First-principles data

With PET-MAD-S 1.6 (machine-learned potential), we obtain for NaTaAs2 (sodium tantalum arsenide) (space group I-42d, No. 122) an atomic volume of 29.4 Å^3/atom.
With optB88-vdW, we obtain for GePbC3 (space group R-3m, No. 166) an atomic volume of 14.1 Å^3/atom.
Calculations on rutile stannic oxide ((110) biaxial strain, ε = +1.2%) with PBEsol yield an atomic volume of 12.5 Å^3/atom. In experiments on unstrained SnO2 (P42/mnm), the volume is 11.92 Å³/atom (diffraction).
Calculations on Ag2As (silver arsenide) (space group P4/nmm, No. 129) with r²SCAN yield an atomic volume of 18.7 Å^3/atom.
With r2SCAN+D4, we obtain for chalcopyrite CuGaSe2 (space group I-42d) (+0.5% biaxial strain in the (100) plane) an atomic volume of 21.6 Å^3/atom. In the lab, unstrained CuGaSe2 (I-42d) shows a volume of 21.76 Å³/atom (293 K, diffraction).
With AM05, we obtain for SrCuRuGe2 (strontium copper ruthenium germanide) (space group I-4m2, No. 119) an atomic volume of 18.4 Å^3/atom.
With OFR2, we obtain for WMoSi2C4 (space group P3m1, No. 156) ([0001] axis strained uniaxially by -1%) an atomic volume of 11.5 Å^3/atom.
Calculations on B2 TiRu ([111] axis strained uniaxially by -3%) with HSE06 yield an atomic volume of 14.1 Å^3/atom. In the lab, unstrained TiRu (Pm-3m) shows a volume of 14.42 Å³/atom (diffraction).
With OFR2, we obtain for HfSiC2 (space group P3m1, No. 156) ([0001] axis strained uniaxially by +0.5%) an atomic volume of 13.1 Å^3/atom.
With r²SCAN, we obtain for intermetallic TiRhZn (space group C2/c, No. 15) an atomic volume of 14.4 Å^3/atom.
With LDA, we obtain for BaTiP2 (barium titanium phosphide) (space group R-3m, No. 166) an atomic volume of 21.3 Å^3/atom.
Calculations on intermetallic Au3Ag4 (space group Immm, No. 71) ([010] axis strained uniaxially by +2.4%) with r²SCAN yield an atomic volume of 17.4 Å^3/atom.
With PBEsol, we obtain for TiSnO4 (titanium tin oxide) (space group I-4m2, No. 119) an atomic volume of 12.7 Å^3/atom.
Calculations on molybdenum diarsenide (MoAs2) (space group C2/m, No. 12) with MACE-MPA-0 (machine-learned potential) yield an atomic volume of 17.1 Å^3/atom. In the lab, MoAs2 (C2) shows a volume of 16.77 Å³/atom (diffraction).
Calculations on intermetallic Ba5Sr3Au4 (space group Cm, No. 8) with SevenNet-l3i5 (machine-learned potential) yield an atomic volume of 51.1 Å^3/atom.
With r²SCAN, we obtain for Cd2Sn2AsP2Sb (space group C2, No. 5) an atomic volume of 28.4 Å^3/atom.